Simulation summary

At the vdW-DF-cx level, F substituting for O (site 2 of 3) in Ta2O5 (Pmmn) (10% F) shows a calculated max. energy gap near EF of 1.657 eV and a calculated HOMO-LUMO energy gap ΔEHL of 0.000 eV. Measurements on undoped Ta2O5 (Amm2) find a band gap of 4.0 eV (powder, diffuse reflectance).
At the PBE level, NbKO3 (Pm, no. 6) (+2.25% biaxial strain in the (001) plane) shows a calculated max. energy gap near EF of 1.649 eV and a calculated HOMO-LUMO energy gap ΔEHL of 1.649 eV.
At the LAK level, a neutral Sr vacancy in double perovskite Sr2AlTaO6 (Fm-3m) (40-atom cell) shows a calculated max. energy gap near EF of 4.408 eV and a calculated HOMO-LUMO energy gap ΔEHL of 0.000 eV.
At the PBE+D3(BJ) level, GaP (P3m1) shows a calculated max. energy gap near EF of 1.424 eV and a calculated HOMO-LUMO energy gap ΔEHL of 1.424 eV. In the lab, GaP (phase not stated) shows a band gap of 2.25 eV (300 K, thermal band gap).